Simulation summary

When rhombohedral Al4Ti3O12 (R-3) is calculated with HSE06, the calculated min. direct gap is 4.439 eV. We ran LDA on orthorhombic LaPdSi2 (Cmcm) (+2.25% (001) biaxial strain) and found that its electronic DOS in a window of about ±0.2 eV centered on the Fermi energy is 0.449 states/eV per atom. When tetragonal Sc2MnAuC (P4/mmm) is calculated with PBEsol (remark: not the ground state; doubtful), the lowest optical phonon frequency at Γ (imaginary shown as negative) is 77.04 cm^-1. When cubic ZrRhCuIn (F-43m) is calculated with WC, the electronic DOS in a window of about ±0.2 eV centered on the Fermi energy is 0.722 states/eV per atom and the Fermi-surface average of v_F is 3.562 10⁵ m/s. We ran HSE06+D3(BJ) on monoclinic HfTiSSe2Te (Pm) (shear strain of +2.25% between the [001] and [010] directions) (remark: doubtful: the cells may differ in a second way, such as a distortion that only some of them made, so their differences needn't come from the stated change) and found that its calculated band gap is 0.2 eV. In experiments on TaRu (P4/mmm), the volume is 15.96 Å³/atom (diffraction). We ran LDA on TaRu (P4/mmm) and found that its volume per atom is 15 Å³/atom. When CsMgF3 (Pm-3m) (started as P4/mbm) is calculated with HSE06, the volume per atom is 15 Å³/atom. When orthorhombic La2YMn4Sn4 (Immm) (at 6 GPa) is calculated with HISS (remark: not the ground state), the volume per atom is 23 Å³/atom.